Relaxed structures from a DFT study of Er on Sr's site in SrBi2Ta2O9 (Cmc21)

They can include metastable forms and reference structures, such as a clean host or a free molecule. Learned potentials proposed many of the starting structures, and made any amorphous part.

A periodic cell (Bi16ErO72Sr7Ta16, charge +1), relaxed in r2SCAN:
112
Lattice="0 0 -11.1166 0 11.1055 -5.5583 12.5713 -2.7764 0" pbc="T T T"
O 10.447 8.516 -15.637
O 1.67 8.418 -15.404
O 6.309 8.421 -15.101
O 8.635 4.555 -14.128
O 0.002 6.695 -14.079
O 3.939 7.336 -14.123
Ta 10.477 4.182 -14.022
Ta 2.099 6.961 -14.023
Sr 0.001 9.703 -13.954
Bi 5.021 3.99 -13.531
Bi 7.532 6.772 -13.532
Bi 5.043 9.554 -13.538
O 10.447 2.626 -12.793
O 2.13 5.399 -12.796
O 10.479 8.212 -12.811
O 10.858 5.467 -12.607
O 1.714 8.242 -12.606
O 1.556 2.549 -12.489
O 6.307 2.704 -12.32
O 6.263 5.474 -12.316
O 6.305 8.248 -12.327
O 8.673 0.953 -11.352
O 3.899 3.721 -11.35
O 0.002 4.448 -11.344
O 8.617 6.579 -11.34
O 3.958 9.356 -11.341
O 0.001 9.942 -11.296
Ta 10.497 1.389 -11.238
Ta 2.077 4.165 -11.239
Ta 10.459 6.935 -11.225
Sr 0.001 6.968 -11.19
Ta 2.114 9.713 -11.228
Er 0.001 1.438 -10.997
Bi 7.545 -1.211 -10.764
Bi 5.033 1.564 -10.77
Bi 7.528 4.349 -10.755
Bi 5.043 7.136 -10.749
O 2.124 0.186 -10.082
O 10.438 8.444 -10.013
O 10.999 0.028 -9.866
O 1.571 2.804 -9.865
O 10.451 2.824 -9.949
O 2.125 5.6 -9.95
O 10.839 5.606 -9.841
O 1.734 8.386 -9.84
O 6.282 0.1 -9.552
O 6.29 2.884 -9.556
O 6.275 5.66 -9.548
O 6.307 8.432 -9.538
O -0.001 1.083 -8.691
O 8.644 -0.97 -8.568
O 3.93 1.803 -8.569
O 0.002 6.718 -8.554
Ta 10.465 -1.374 -8.453
Ta 2.108 1.405 -8.456
O 8.63 4.548 -8.508
O 3.943 7.328 -8.51
Sr 0.001 4.207 -8.4
Ta 10.47 4.182 -8.428
Ta 2.101 6.96 -8.429
Sr 0 9.707 -8.43
Bi 7.53 1.233 -7.978
Bi 5.033 4.008 -7.97
Bi 7.539 6.779 -7.969
Bi 5.034 9.558 -7.969
O 2.092 -0.119 -7.258
O 10.369 8.141 -7.295
O 10.485 2.68 -7.187
O 2.093 5.456 -7.189
O 10.906 -0.082 -7.064
O 1.667 2.691 -7.064
O 10.92 5.492 -7.033
O 1.651 8.266 -7.031
O 6.282 -0.088 -6.77
O 6.279 2.679 -6.772
O 6.272 5.469 -6.767
O 6.302 8.251 -6.767
O 8.638 0.988 -5.778
O 3.934 3.758 -5.783
O 0.001 10.237 -5.769
Ta 10.48 1.364 -5.659
Ta 2.092 4.141 -5.658
O 0.003 4.385 -5.732
O 8.625 6.567 -5.734
Ta 10.457 6.954 -5.689
O 3.948 9.351 -5.741
Ta 2.115 9.732 -5.69
Sr 0.001 1.368 -5.602
Sr 0 6.899 -5.635
Bi 7.546 -1.194 -5.19
Bi 5.022 1.573 -5.187
Bi 7.536 4.346 -5.188
Bi 5.037 7.123 -5.19
O 2.136 0.119 -4.46
O 10.465 2.867 -4.426
O 2.114 5.646 -4.428
O 10.905 5.641 -4.289
O 10.877 0.067 -4.245
O 1.699 2.845 -4.241
O 6.277 0.101 -3.984
O 6.287 2.876 -3.991
O 6.265 5.646 -3.991
O 0.001 1.087 -3.015
Ta 10.487 -1.398 -2.867
O 8.66 -0.946 -2.949
Ta 2.085 1.377 -2.869
O 3.915 1.82 -2.946
Sr 0 4.164 -2.853
Bi 7.553 1.22 -2.418
O 2.2 -0.193 -1.742
O 11.017 -0.224 -1.372
O 6.28 -0.078 -1.215

A periodic cell (Bi36ErO162Sr17Ta36, charge +1), relaxed in r2SCAN:
252
Lattice="12.5713 8.3291 0 12.5713 -8.3291 0 0 0 -16.6749" pbc="T T T"
Er 12.571 -6.912 -16.55
Bi 7.537 -1.213 -16.306
Bi 17.604 -1.213 -16.306
Bi 5.035 1.555 -16.33
Bi 20.106 1.555 -16.33
Bi 7.534 4.334 -16.309
Bi 17.607 4.334 -16.309
O 2.119 0.179 -15.629
O 23.022 0.178 -15.628
O 10.452 -2.744 -15.519
O 14.69 -2.743 -15.519
O 10.467 2.859 -15.532
O 14.675 2.86 -15.533
O 11.01 -5.533 -15.426
O 14.132 -5.533 -15.425
O 10.858 0.042 -15.401
O 14.284 0.042 -15.401
O 10.916 5.652 -15.413
O 14.226 5.652 -15.412
O 6.307 -2.692 -15.104
O 18.835 -2.692 -15.104
O 6.27 0.085 -15.103
O 18.872 0.085 -15.103
O 6.295 2.869 -15.12
O 18.846 2.868 -15.12
O 12.571 -7.25 -14.234
O 12.571 -1.625 -14.102
O 8.62 -1.022 -14.11
O 16.522 -1.023 -14.11
O 3.93 1.798 -14.141
O 21.212 1.799 -14.141
O 12.571 3.924 -14.101
O 8.639 4.567 -14.141
O 16.503 4.567 -14.141
Ta 10.461 -6.927 -14.013
Ta 14.68 -6.927 -14.013
Sr 12.571 -4.124 -13.964
Ta 10.466 -1.378 -14.008
Ta 14.676 -1.378 -14.007
Sr 12.571 1.39 -13.99
Ta 10.479 4.183 -14.022
Ta 14.662 4.184 -14.022
Sr 12.571 6.934 -13.969
Bi 7.532 -4.326 -13.533
Bi 17.609 -4.326 -13.533
Bi 5.034 -1.561 -13.532
Bi 20.108 -1.56 -13.533
Bi 7.537 1.213 -13.526
Bi 17.605 1.213 -13.525
O 2.097 -0.097 -12.795
O 23.044 -0.096 -12.794
O 10.459 2.704 -12.752
O 14.683 2.703 -12.752
O 10.469 -2.865 -12.745
O 14.673 -2.866 -12.746
O 10.908 -5.626 -12.638
O 14.234 -5.627 -12.637
O 10.867 -0.062 -12.623
O 14.275 -0.062 -12.623
O 10.878 5.493 -12.622
O 14.264 5.492 -12.621
O 6.297 -2.868 -12.329
O 18.845 -2.868 -12.329
O 6.27 -0.09 -12.327
O 18.871 -0.09 -12.327
O 6.302 2.688 -12.338
O 18.839 2.688 -12.338
O 8.636 -4.567 -11.352
O 16.506 -4.567 -11.352
O 12.571 -3.924 -11.3
O 3.944 -1.764 -11.343
O 21.197 -1.764 -11.343
O 8.623 1.009 -11.338
O 16.519 1.009 -11.338
O 12.571 1.624 -11.315
O 12.571 7.188 -11.309
Sr 12.571 -6.954 -11.175
Ta 10.475 -4.177 -11.228
Ta 14.667 -4.177 -11.228
Sr 12.571 -1.393 -11.201
Ta 10.469 1.379 -11.233
Ta 14.672 1.379 -11.233
Sr 12.571 4.149 -11.205
Ta 10.471 6.923 -11.233
Ta 14.67 6.923 -11.233
Bi 7.54 -1.209 -10.743
Bi 17.602 -1.209 -10.743
Bi 5.033 1.564 -10.749
Bi 20.108 1.564 -10.749
Bi 7.539 4.34 -10.742
Bi 17.603 4.34 -10.742
O 10.449 -2.703 -9.964
O 14.692 -2.703 -9.965
O 2.115 0.097 -9.995
O 23.026 0.096 -9.994
O 10.459 2.856 -9.964
O 14.683 2.857 -9.965
O 10.877 -5.499 -9.839
O 14.265 -5.499 -9.839
O 10.868 0.055 -9.842
O 14.274 0.055 -9.841
O 10.867 5.613 -9.842
O 14.275 5.614 -9.841
O 6.299 2.872 -9.551
O 18.843 2.872 -9.551
O 6.3 -2.683 -9.549
O 18.842 -2.682 -9.549
O 6.273 0.096 -9.546
O 18.868 0.096 -9.545
O 3.948 1.772 -8.556
O 21.193 1.773 -8.556
O 8.624 4.547 -8.551
O 16.517 4.547 -8.551
O 12.571 -7.189 -8.53
Ta 10.467 -6.934 -8.455
Ta 14.675 -6.934 -8.454
O 12.571 -1.632 -8.53
O 8.622 -1.005 -8.547
O 16.52 -1.006 -8.547
O 12.571 3.922 -8.531
Sr 12.571 -4.157 -8.421
Ta 10.469 -1.377 -8.447
Ta 14.672 -1.377 -8.447
Sr 12.571 1.394 -8.427
Ta 10.471 4.174 -8.446
Ta 14.67 4.174 -8.446
Sr 12.571 6.946 -8.424
Bi 7.54 -4.34 -7.965
Bi 17.601 -4.34 -7.965
Bi 5.028 -1.566 -7.965
Bi 20.113 -1.566 -7.965
Bi 7.536 1.21 -7.96
Bi 17.605 1.21 -7.959
O 10.46 -2.866 -7.188
O 14.682 -2.867 -7.188
O 2.118 -0.105 -7.215
O 23.024 -0.104 -7.214
O 10.458 2.692 -7.178
O 14.684 2.692 -7.179
O 10.868 -5.625 -7.051
O 14.274 -5.626 -7.05
O 10.872 -0.059 -7.055
O 14.27 -0.059 -7.054
O 10.877 5.491 -7.058
O 14.265 5.491 -7.058
O 6.295 -2.875 -6.767
O 18.846 -2.875 -6.767
O 6.264 -0.093 -6.764
O 18.878 -0.093 -6.764
O 6.292 2.679 -6.764
O 18.849 2.679 -6.764
O 8.626 -4.56 -5.767
O 16.516 -4.56 -5.767
O 12.571 -3.936 -5.75
O 3.948 -1.784 -5.777
O 21.194 -1.784 -5.777
O 8.624 0.999 -5.763
O 16.518 1 -5.763
Ta 10.474 -4.186 -5.669
Ta 14.668 -4.186 -5.669
Sr 12.571 -1.406 -5.651
Ta 10.47 1.376 -5.665
Ta 14.671 1.376 -5.665
O 12.571 1.626 -5.732
Ta 10.468 6.932 -5.675
Ta 14.674 6.933 -5.675
O 12.571 7.186 -5.742
Sr 12.571 -6.951 -5.647
Sr 12.571 4.155 -5.646
Bi 7.531 -1.209 -5.185
Bi 17.61 -1.209 -5.185
Bi 5.022 1.575 -5.181
Bi 20.119 1.575 -5.181
Bi 7.545 4.344 -5.187
Bi 17.596 4.344 -5.187
O 2.137 0.114 -4.45
O 10.458 -2.687 -4.425
O 14.684 -2.687 -4.426
O 23.004 0.113 -4.45
O 10.45 2.859 -4.395
O 14.691 2.859 -4.396
O 10.87 0.046 -4.271
O 14.272 0.046 -4.27
O 10.867 5.616 -4.274
O 14.275 5.616 -4.274
O 10.879 -5.474 -4.242
O 14.263 -5.473 -4.241
O 6.288 -2.68 -3.99
O 18.853 -2.681 -3.99
O 6.263 0.095 -3.981
O 18.878 0.095 -3.981
O 6.295 2.874 -3.986
O 18.846 2.874 -3.986
O 12.571 -7.243 -3.026
O 12.571 -1.648 -2.95
O 8.622 -1.02 -2.986
O 16.52 -1.021 -2.986
O 3.91 1.832 -2.961
O 21.231 1.832 -2.961
O 12.571 3.916 -2.979
O 8.636 4.562 -2.965
O 16.506 4.562 -2.964
Sr 12.571 -4.169 -2.865
Ta 10.467 -1.39 -2.902
Ta 14.674 -1.39 -2.902
Ta 2.079 1.376 -2.884
Sr 12.571 1.386 -2.869
Ta 23.063 1.375 -2.884
Ta 10.48 4.183 -2.885
Ta 14.662 4.183 -2.885
Sr 12.571 6.941 -2.873
Bi 7.542 -4.334 -2.42
Bi 17.598 -4.334 -2.419
Bi 5.033 -1.557 -2.407
Bi 20.108 -1.557 -2.407
Bi 7.541 1.217 -2.411
Bi 17.6 1.217 -2.411
O 10.445 -2.949 -1.677
O 14.697 -2.95 -1.678
O 2.197 -0.175 -1.73
O 22.945 -0.174 -1.729
O 10.469 2.686 -1.627
O 14.672 2.685 -1.628
O 10.855 -0.089 -1.49
O 14.287 -0.09 -1.49
O 10.928 5.495 -1.474
O 14.214 5.495 -1.474
O 11.031 -5.781 -1.377
O 14.11 -5.781 -1.376
O 6.303 -2.859 -1.2
O 18.838 -2.859 -1.2
O 6.272 -0.082 -1.209
O 18.87 -0.081 -1.209
O 6.299 2.69 -1.22
O 18.843 2.69 -1.22
O 8.675 -4.625 -0.242
O 16.466 -4.626 -0.242
O 12.571 -3.882 -0.224
O 3.948 -1.757 -0.183
O 21.194 -1.757 -0.183
O 8.614 1.013 -0.214
O 16.528 1.014 -0.213
O 12.571 1.596 -0.191
O 12.571 7.481 -0.218
Ta 10.501 -4.188 -0.129
Ta 14.64 -4.188 -0.129
Ta 2.115 -1.379 -0.136
Sr 12.571 -1.377 -0.087
Ta 23.026 -1.379 -0.136
Ta 10.461 1.368 -0.118
Ta 14.68 1.369 -0.118
Sr 12.571 4.112 -0.088

A periodic cell (Bi16ErO72Sr7Ta16, charge +1), relaxed in HSE06 with forces of up to 0.13 eV/Å left:
112
Lattice="0 0 -11.1166 0 11.1055 -5.5583 12.5713 -2.7764 0" pbc="T T T"
O 10.466 8.492 -15.626
O 1.652 8.411 -15.424
O 6.267 8.47 -15.107
O 8.667 4.556 -14.146
O 0.002 6.692 -14.096
O 3.906 7.337 -14.141
Ta 10.497 4.183 -14.025
Ta 2.079 6.96 -14.025
Sr 0.001 9.702 -13.967
Bi 5.025 3.968 -13.467
Bi 7.532 6.757 -13.464
Bi 5.042 9.537 -13.472
O 10.47 2.645 -12.788
O 2.107 5.419 -12.789
O 10.503 8.228 -12.806
O 10.879 5.473 -12.629
O 1.693 8.248 -12.627
O 1.547 2.573 -12.521
O 6.272 2.652 -12.328
O 6.307 5.421 -12.322
O 6.259 8.195 -12.332
O 8.702 0.95 -11.372
O 3.87 3.72 -11.368
O 0.002 4.454 -11.355
O 8.649 6.577 -11.361
O 3.925 9.352 -11.362
O 0.001 9.946 -11.313
Ta 10.514 1.392 -11.241
Ta 2.059 4.17 -11.242
Ta 10.48 6.931 -11.23
Sr 0.001 6.967 -11.203
Ta 2.093 9.708 -11.231
Er 0 1.426 -11.022
Bi 7.54 -1.197 -10.702
Bi 5.04 1.584 -10.709
Bi 7.528 4.368 -10.69
Bi 5.041 7.154 -10.682
O 2.105 0.165 -10.069
O 10.461 8.425 -10.014
O 11.01 0.025 -9.882
O 1.563 2.801 -9.88
O 10.473 2.812 -9.949
O 2.102 5.589 -9.949
O 10.86 5.599 -9.861
O 1.714 8.377 -9.86
O 6.325 0.152 -9.559
O 6.252 2.935 -9.562
O 6.315 5.711 -9.555
O 6.265 8.486 -9.549
O 0 1.08 -8.688
O 8.674 -0.972 -8.59
O 3.901 1.802 -8.592
O 0.002 6.713 -8.569
Ta 10.484 -1.374 -8.454
Ta 2.091 1.403 -8.454
O 8.662 4.55 -8.533
O 3.909 7.331 -8.535
Sr 0.001 4.21 -8.412
Ta 10.49 4.184 -8.434
Ta 2.081 6.961 -8.433
Sr 0 9.707 -8.443
Bi 7.533 1.216 -7.912
Bi 5.029 3.993 -7.906
Bi 7.535 6.762 -7.906
Bi 5.036 9.539 -7.906
O 10.397 8.161 -7.287
O 2.07 -0.104 -7.25
O 10.507 2.698 -7.186
O 2.071 5.472 -7.187
O 10.923 -0.075 -7.084
O 1.65 2.699 -7.084
O 10.937 5.497 -7.054
O 1.636 8.272 -7.051
O 6.325 -0.14 -6.779
O 6.236 2.627 -6.782
O 6.312 5.417 -6.776
O 6.262 8.2 -6.773
O 8.669 0.989 -5.799
O 3.901 3.758 -5.804
O 0.003 4.389 -5.751
O 8.653 6.562 -5.759
O 3.921 9.347 -5.763
O 0.001 10.213 -5.782
Ta 10.498 1.368 -5.663
Ta 2.072 4.146 -5.662
Ta 10.473 6.95 -5.693
Ta 2.099 9.728 -5.694
Sr 0.001 1.369 -5.613
Sr 0.001 6.897 -5.649
Bi 7.549 -1.172 -5.126
Bi 5.019 1.597 -5.123
Bi 7.538 4.362 -5.123
Bi 5.036 7.135 -5.124
O 2.112 0.099 -4.458
O 10.487 2.855 -4.423
O 2.091 5.633 -4.424
O 10.896 0.063 -4.268
O 1.68 2.84 -4.265
O 10.924 5.634 -4.308
O 6.314 0.155 -3.996
O 6.249 2.927 -4
O 6.306 5.694 -3.995
O 8.689 -0.943 -2.976
O 0.001 1.08 -3.026
O 3.886 1.825 -2.972
Ta 10.504 -1.4 -2.879
Ta 2.067 1.376 -2.878
Sr 0.001 4.168 -2.871
Bi 7.554 1.198 -2.359
O 2.172 -0.171 -1.732
O 11.026 -0.202 -1.407
O 6.318 -0.127 -1.223

A periodic cell (Bi16ErO72Sr7Ta16, net moment 1 μB), relaxed in HSE06 with forces of up to 0.11 eV/Å left:
112
Lattice="0 0 -11.1166 0 11.1055 -5.5583 12.5713 -2.7764 0" pbc="T T T"
O 10.471 8.479 -15.611
O 1.648 8.417 -15.418
O 6.265 8.47 -15.108
O 8.663 4.562 -14.147
O 0.001 6.695 -14.103
O 3.909 7.342 -14.143
Ta 10.501 4.179 -14.038
Ta 2.073 6.956 -14.037
Sr 0.001 9.703 -13.975
Bi 5.019 3.962 -13.462
Bi 7.54 6.749 -13.458
Bi 5.033 9.529 -13.466
O 10.474 2.667 -12.766
O 2.101 5.441 -12.768
O 10.504 8.245 -12.786
O 10.885 5.48 -12.627
O 1.686 8.255 -12.625
O 1.541 2.587 -12.526
O 6.269 2.646 -12.33
O 6.311 5.415 -12.323
O 6.256 8.188 -12.334
O 8.699 0.943 -11.374
O 3.874 3.717 -11.371
O 8.647 6.57 -11.361
O 3.927 9.345 -11.364
Ta 10.52 1.383 -11.254
Ta 2.054 4.16 -11.253
O 0.002 4.455 -11.348
O 0.001 9.949 -11.314
Ta 10.487 6.924 -11.245
Sr 0 6.959 -11.212
Ta 2.086 9.7 -11.245
Er 0.002 1.424 -11.037
Bi 7.546 -1.196 -10.697
Bi 5.034 1.583 -10.702
Bi 7.537 4.368 -10.683
Bi 5.032 7.154 -10.677
O 2.099 0.152 -10.055
O 10.461 8.42 -10
O 11.015 0.025 -9.878
O 1.558 2.803 -9.876
O 10.473 2.806 -9.94
O 2.102 5.585 -9.942
O 10.867 5.606 -9.854
O 1.708 8.384 -9.853
O 6.326 0.152 -9.562
O 6.251 2.934 -9.564
O 6.316 5.711 -9.556
O 6.262 8.487 -9.551
O 0.001 1.082 -8.686
O 8.671 -0.97 -8.595
O 3.903 1.804 -8.598
O 0.002 6.711 -8.568
Ta 10.488 -1.377 -8.467
Ta 2.086 1.4 -8.467
Ta 10.493 4.179 -8.453
O 8.658 4.554 -8.537
Ta 2.077 6.956 -8.453
O 3.914 7.335 -8.539
Sr 0 4.206 -8.419
Sr 0.001 9.707 -8.448
Bi 7.537 1.209 -7.908
Bi 5.025 3.985 -7.901
Bi 7.546 6.753 -7.899
Bi 5.027 9.531 -7.901
O 10.393 8.189 -7.261
O 2.07 -0.085 -7.23
O 10.507 2.714 -7.167
O 2.071 5.488 -7.169
O 10.924 -0.073 -7.084
O 1.649 2.702 -7.085
O 10.941 5.504 -7.054
O 1.632 8.279 -7.053
O 6.326 -0.147 -6.781
O 6.235 2.621 -6.784
O 6.314 5.41 -6.777
O 6.259 8.193 -6.775
O 8.664 0.984 -5.801
O 3.906 3.753 -5.806
O 0.003 4.388 -5.754
O 8.65 6.554 -5.764
O 3.924 9.339 -5.766
O 0 10.213 -5.788
Ta 10.501 1.368 -5.679
Ta 2.069 4.145 -5.678
Sr 0 6.897 -5.66
Ta 10.479 6.941 -5.709
Ta 2.094 9.719 -5.708
Sr 0.001 1.371 -5.625
Bi 7.556 -1.169 -5.12
Bi 5.011 1.598 -5.118
Bi 7.548 4.363 -5.117
Bi 5.029 7.137 -5.117
O 2.112 0.092 -4.444
O 10.486 2.847 -4.411
O 2.092 5.625 -4.413
O 10.9 0.067 -4.263
O 1.676 2.844 -4.26
O 10.926 5.641 -4.301
O 6.315 0.156 -3.997
O 6.248 2.928 -4.001
O 6.309 5.695 -3.996
O 8.683 -0.94 -2.983
O 0 1.081 -3.023
O 3.892 1.828 -2.979
Ta 10.508 -1.401 -2.899
Ta 2.064 1.375 -2.898
Sr 0 4.167 -2.876
Bi 7.562 1.191 -2.353
O 2.175 -0.143 -1.705
O 11.033 -0.189 -1.41
O 6.319 -0.134 -1.225

A periodic cell (Bi16ErO72Sr7Ta16, charge +1), relaxed in DD-RSH-CAM:
112
Lattice="0 0 -11.1166 0 11.1055 -5.5583 12.5713 -2.7764 0" pbc="T T T"
O 10.499 8.461 -15.607
O 1.645 8.397 -15.443
O 6.232 8.515 -15.113
O 8.694 4.55 -14.165
O 3.879 7.33 -14.161
O 0.001 6.703 -14.109
Ta 10.516 4.181 -14.029
Ta 2.058 6.959 -14.029
Sr 0.002 9.71 -13.984
Bi 5.023 3.959 -13.414
Bi 7.533 6.745 -13.407
Bi 5.039 9.525 -13.417
O 10.5 2.674 -12.77
O 2.075 5.449 -12.77
O 10.533 8.253 -12.788
O 10.89 5.486 -12.651
O 1.546 2.598 -12.556
O 1.681 8.262 -12.65
O 6.232 2.603 -12.335
O 6.348 5.372 -12.326
O 6.218 8.146 -12.338
O 8.726 0.957 -11.39
O 3.847 3.729 -11.387
O 0.002 4.442 -11.358
O 8.678 6.583 -11.378
O 3.896 9.356 -11.38
O 0.002 9.933 -11.323
Ta 10.532 1.394 -11.247
Ta 2.042 4.172 -11.247
Ta 10.503 6.93 -11.236
Sr 0 6.958 -11.217
Ta 2.071 9.707 -11.237
Er 0.001 1.418 -11.049
Bi 5.033 1.595 -10.655
Bi 7.546 -1.183 -10.646
Bi 7.531 4.377 -10.638
Bi 5.038 7.164 -10.631
O 2.071 0.133 -10.05
O 10.493 8.4 -9.995
O 11.01 0.011 -9.907
O 1.563 2.788 -9.906
O 10.502 2.793 -9.941
O 2.073 5.571 -9.942
O 10.873 5.59 -9.881
O 1.702 8.367 -9.881
O 6.361 0.197 -9.568
O 6.214 2.979 -9.571
O 6.353 5.756 -9.559
O 6.225 8.532 -9.554
O 0 1.094 -8.692
O 8.702 -0.98 -8.606
O 3.873 1.794 -8.608
O 8.69 4.543 -8.559
O 0.002 6.722 -8.581
O 3.883 7.324 -8.561
Ta 10.506 -1.376 -8.457
Ta 2.07 1.402 -8.458
Sr 0.001 9.714 -8.454
Sr 0.001 4.209 -8.429
Ta 10.51 4.182 -8.442
Ta 2.061 6.959 -8.442
Bi 7.534 1.2 -7.862
Bi 5.027 3.975 -7.854
Bi 7.537 6.748 -7.852
Bi 5.034 9.528 -7.853
O 10.439 8.199 -7.259
O 2.041 -0.078 -7.232
O 10.537 2.72 -7.175
O 2.04 5.495 -7.176
O 10.929 -0.062 -7.107
O 1.645 2.713 -7.107
O 10.939 5.509 -7.078
O 1.634 8.284 -7.076
O 6.365 -0.19 -6.786
O 6.201 2.581 -6.787
O 6.344 5.372 -6.782
O 6.228 8.157 -6.779
O 8.696 0.994 -5.818
O 3.876 3.765 -5.822
O 0.003 4.381 -5.765
O 8.68 6.563 -5.786
O 3.893 9.348 -5.789
O 0 10.185 -5.792
Ta 10.519 1.37 -5.67
Ta 2.052 4.147 -5.669
Sr 0 6.898 -5.663
Ta 10.496 6.945 -5.696
Ta 2.077 9.723 -5.696
Sr 0.001 1.363 -5.633
Bi 7.548 -1.161 -5.076
Bi 5.016 1.607 -5.073
Bi 7.539 4.375 -5.068
Bi 5.036 7.147 -5.067
O 2.08 0.073 -4.439
O 10.518 2.832 -4.411
O 2.057 5.609 -4.412
O 10.907 0.051 -4.295
O 1.668 2.828 -4.293
O 10.929 5.621 -4.327
O 6.354 0.203 -4.001
O 6.212 2.971 -4.004
O 6.341 5.737 -3.998
O 8.711 -0.949 -3.005
O 0.001 1.092 -3.033
O 3.864 1.82 -3.002
Ta 10.522 -1.397 -2.888
Ta 2.05 1.379 -2.887
Sr 0.001 4.174 -2.881
Bi 7.559 1.186 -2.303
O 2.13 -0.132 -1.703
O 11.027 -0.178 -1.44
O 6.353 -0.173 -1.227

A periodic cell (Bi16ErO72Sr7Ta16, net moment 1 μB), relaxed in DD-RSH-CAM with forces of up to 0.15 eV/Å left:
112
Lattice="0 0 -11.1166 0 11.1055 -5.5583 12.5713 -2.7764 0" pbc="T T T"
O 10.521 8.423 -15.557
O 1.641 8.386 -15.45
O 6.232 8.516 -15.116
O 8.685 4.552 -14.165
O 3.874 7.331 -14.169
Ta 10.519 4.178 -14.05
O 0.007 6.705 -14.102
Sr 12.55 6.943 -14.01
Ta 2.049 6.957 -14.04
Bi 5.031 3.96 -13.415
Bi 7.55 6.74 -13.396
Bi 5.041 9.519 -13.413
O 2.072 5.468 -12.755
O 10.512 2.714 -12.729
O 10.895 5.509 -12.653
O 1.678 8.278 -12.657
O 10.54 8.293 -12.74
O 1.544 2.631 -12.574
O 6.227 2.596 -12.339
O 6.353 5.368 -12.329
O 6.217 8.137 -12.343
O 8.716 0.956 -11.39
O 3.848 3.731 -11.389
O 8.671 6.581 -11.376
O 3.89 9.35 -11.384
Ta 10.534 1.382 -11.268
Ta 2.038 4.162 -11.259
O 0.009 4.44 -11.333
Ta 10.51 6.921 -11.257
O 0.009 9.942 -11.317
Sr 12.547 4.172 -11.237
Ta 2.06 9.702 -11.248
Er 12.548 -1.363 -11.09
Bi 5.038 1.592 -10.657
Bi 7.558 -1.182 -10.64
Bi 7.546 4.373 -10.627
Bi 5.039 7.155 -10.624
O 2.064 0.106 -10.021
O 11.01 -0.006 -9.917
O 1.562 2.767 -9.928
O 10.506 2.78 -9.922
O 2.08 5.565 -9.933
O 10.878 5.588 -9.878
O 1.693 8.36 -9.886
O 10.508 8.378 -9.946
O 6.363 0.195 -9.572
O 6.215 2.975 -9.574
O 6.352 5.747 -9.559
O 6.227 8.527 -9.556
O 0.006 1.11 -8.686
O 8.694 -0.974 -8.607
O 3.87 1.797 -8.61
O 8.68 4.545 -8.563
O 0.009 6.716 -8.568
O 3.88 7.326 -8.569
Ta 10.508 -1.379 -8.477
Ta 2.064 1.398 -8.472
Sr 12.552 1.422 -8.454
Ta 10.51 4.174 -8.472
Sr 12.55 6.944 -8.472
Ta 2.054 6.952 -8.458
Bi 7.548 1.191 -7.854
Bi 5.042 9.521 -7.852
Bi 5.031 3.969 -7.849
Bi 7.55 6.737 -7.845
O 2.044 -0.058 -7.209
O 2.051 5.505 -7.165
O 10.463 8.272 -7.185
O 10.93 -0.049 -7.114
O 1.645 2.726 -7.119
O 10.535 2.744 -7.144
O 10.939 5.531 -7.085
O 1.636 8.301 -7.088
O 6.367 -0.197 -6.791
O 6.205 2.577 -6.787
O 6.345 5.372 -6.781
O 6.232 8.153 -6.781
O 8.687 0.985 -5.814
O 3.872 3.76 -5.819
O 0.009 4.387 -5.768
O 8.673 6.556 -5.793
O 3.888 9.345 -5.798
O 0.006 10.179 -5.784
Sr 12.549 -1.412 -5.66
Ta 10.521 1.368 -5.697
Ta 2.043 4.144 -5.683
Sr 12.546 4.125 -5.683
Ta 10.502 6.933 -5.715
Ta 2.07 9.715 -5.703
Bi 7.566 -1.162 -5.065
Bi 5.02 1.605 -5.064
Bi 7.554 4.376 -5.06
Bi 5.041 7.144 -5.066
O 2.079 0.06 -4.411
O 10.525 2.809 -4.382
O 2.058 5.598 -4.4
O 10.915 0.041 -4.298
O 1.657 2.815 -4.305
O 10.927 5.614 -4.326
O 6.357 0.197 -4.003
O 6.215 2.971 -4.003
O 6.342 5.734 -3.999
O 8.701 -0.949 -3.009
O 0.008 1.101 -3.001
O 3.862 1.819 -3.013
Ta 10.527 -1.391 -2.915
Ta 2.042 1.383 -2.9
Sr 12.551 1.396 -2.897
Bi 7.568 1.18 -2.3
O 2.116 -0.085 -1.658
O 11.041 -0.138 -1.455
O 6.356 -0.176 -1.231
